First-principles data

SevenNet-l3i5 (machine-learned potential) gives Mo4CP2 in P-62m a cell volume per atom of 13.3 Å3/atom.
DFT (PBE) predicts that wurtzite InSb in P63mc has a cell volume per atom of 36.5 Å3/atom. Measurements on InSb (F-43m) find a volume of 33.85 Å³/atom (diffraction).
PET-MAD-S 1.6 (machine-learned potential) gives Sn2GeSi in C222 a cell volume per atom of 22.6 Å3/atom.
DFT (r2SCAN) gives KSrWNbO6 in F-43m a cell volume per atom of 12.7 Å3/atom.
DFT (PBE) predicts that Si3C2 in Imm2 (at 10 GPa) has a cell volume per atom of 11.3 Å3/atom.
MACE-MPA-0 (machine-learned potential) gives TaSi in Cmmm a cell volume per atom of 15.5 Å3/atom.
PET-OMat-S (machine-learned potential) gives GaAl2AsSb2 in Imm2 a cell volume per atom of 27.9 Å3/atom.
MACE-MPA-0 (machine-learned potential) gives InAlGa2O6 in R3 a cell volume per atom of 10.4 Å3/atom.
DFT (PBEsol) gives In2NSb in Cm a cell volume per atom of 23.2 Å3/atom.
GFN1-xTB (tight binding) predicts that PbGe9 in Imm2 (-1.5% [100] uniaxial strain) has a cell volume per atom of 25.6 Å3/atom.
PET-OMAD-S+D3(BJ) (machine-learned potential) predicts that Cd2Hg2STe3 in Pm (+1.2% (100) biaxial strain) has a cell volume per atom of 30.9 Å3/atom.
DFT (PBEsol) predicts that MgMn4O8 in R-3m (FM spin arrangement) has a cell volume per atom of 10.3 Å3/atom.
PET-OMat-S (machine-learned potential) predicts that RuCoNi2Al4 in R-3m (-0.8% (0001) biaxial strain) has a cell volume per atom of 12.2 Å3/atom.
DFT (PBE) gives ordered Ga0.5Al0.5As in P3m1 a cell volume per atom of 23.6 Å3/atom.
DFT (PBEsol) gives TaCd3 in Pm-3m (-1% (001) biaxial strain) a cell volume per atom of 18.5 Å3/atom.
PBE+D3(BJ) gives AlB2As3 in P-6m2 a cell volume per atom of 17.6 Å3/atom.
DFT (PBEsol) gives Ba2InNbO6 in P4/mmm (+3% biaxial strain in the (001) plane) a cell volume per atom of 14.8 Å3/atom.
EAM (force field) predicts that B11 TiCu has a cell volume per atom of 14.8 Å3/atom. Experimentally, it has a volume of 14.22 Å³/atom (diffraction).
PET-MAD-S 1.6 (machine-learned potential) gives Pt7PdGeSi7 in Pm (+2% (001) biaxial strain) a cell volume per atom of 15.6 Å3/atom.
DFT (r2SCAN) predicts that bismuth trioxide in P-421c has a cell volume per atom of 17.3 Å3/atom. Experiment gives Bi2O3 (P-421c) a volume of 16.91 Å³/atom (diffraction).
SevenNet-l3i5+D3(BJ) (machine-learned potential) predicts that InGaSSe in P-6m2 has a cell volume per atom of 25.7 Å3/atom.
PBE+U predicts that rutile MgF2 in P42/mnm has a cell volume per atom of 11.3 Å3/atom. Experiment gives it a volume of 10.88 Å³/atom (diffraction).
GFN1-xTB (tight binding) gives SnSi6C7 in I-4m2 a cell volume per atom of 11.5 Å3/atom.
PET-OMat-S (machine-learned potential) predicts that strontium zirconium oxide in P4mm (pressurized to 3 GPa) has a cell volume per atom of 14.3 Å3/atom. In the lab, SrZrO3 (Pnma) at ambient pressure shows a volume of 13.79 Å³/atom (diffraction).
SevenNet-0 (machine-learned potential) predicts that ZrSi2C3 in P63mc has a cell volume per atom of 12.3 Å3/atom.
DFT (LDA) gives CuGe2SnO5 in P3m1 (remark: doubtful: it relaxed to a cell whose proportions differ from the given one's by over 8%) a cell volume per atom of 13.3 Å3/atom.
DFT (LDA) predicts that K2BiAsSnS6 in P3 (+2% (0001) biaxial strain) has a cell volume per atom of 25.9 Å3/atom.
DFT (LDA) gives SnPbSi2Ge4 in Fmm2 a cell volume per atom of 24.2 Å3/atom.
PBE+D3(BJ) predicts that vanadia in Cmcm has a cell volume per atom of 14.4 Å3/atom. In experiments on V2O5 (Pmmn), the volume is 12.65 Å³/atom (diffraction).
SevenNet-0 (machine-learned potential) predicts that alpha-trisilicon tetranitride (-0.75% (0001) biaxial strain) has a cell volume per atom of 10.6 Å3/atom. In the lab, unstrained Si3N4 (P31c) shows a volume of 10.49 Å³/atom (diffraction).
PET-OMat-S (machine-learned potential) predicts that TiAgGa2 in P4/mmm has a cell volume per atom of 16.4 Å3/atom.
MACE-MPA-0+D3(BJ) (machine-learned potential) gives LiZnBiS4 in I-4 (at 0.5 GPa) (remark: doubtful: it relaxed to a cell whose proportions differ from the given one's by over 8%) a cell volume per atom of 21.6 Å3/atom.